Simulation summary

monoclinic Cu2SiS3 in Cc
functional: r2SCAN-L
enthalpy of formation: -0.5 eV atom⁻¹

zinc tantalate in Imm2
functional: HSE06
average volume per atom: 12 Å3/atom
observed: ZnTa2O6 (Pbcn): volume = 11.32 Å³/atom (diffraction)

TaNbMn in Imma, in the TaVMn lattice
functional: r²SCAN
remark: without LO-TO splitting
highest optical phonon frequency at Γ: 444 1/cm

orthorhombic tungsten phosphide
functional: HISS
softest optical mode frequency at q = 0 (negative if unstable): 132.7 1/cm

Si$_{4}$C$_{3}$Ge in Pmm2, +2% (001) biaxial strain
functional: r2SCAN+SOC
average volume per atom: 13 Å3/atom

Ti$_{2}$IClBr$_{4}$ in Pm, in the Zr$_{2}$IClBr$_{4}$ lattice
functional: PBEsol+DMFT
maximum long-time d-shell magnetic moment in the paramagnetic phase: 0.799 Bohr magnetons
highest instantaneous on-site magnetic moment of the d electrons: 1.509 Bohr magnetons
QP mass enhancement: 2.085

CsLaLuF$_{7}$ in Amm2
functional: LDA
calculated bandgap energy: 5.8 eV

Hg$_{6}$Se$_{4}$TeS in Cm
functional: LDA
remark: doubtful: it includes the strain energy of another functional's geometry
enthalpy of formation: -0.2 eV atom⁻¹

VW$_{3}$ in P4/mmm
functional: MACE-MPA-0 (machine-learned potential)
average volume per atom: 16 Å3/atom

B2CuTi2 in Cmmm
functional: PBEsol+DMFT
calculated bandgap energy: 0.0 eV

V$_{5}$Pd in Cmmm, under uniaxial strain of -1.5% in the [001] direction
functional: r2SCAN+rVV10
average volume per atom: 13 Å3/atom

Mo$_{8}$FeW in P$\bar{1}$
functional: PET-OMat-S (machine-learned potential)
remark: not the ground state
enthalpy of formation: 0.1 eV atom⁻¹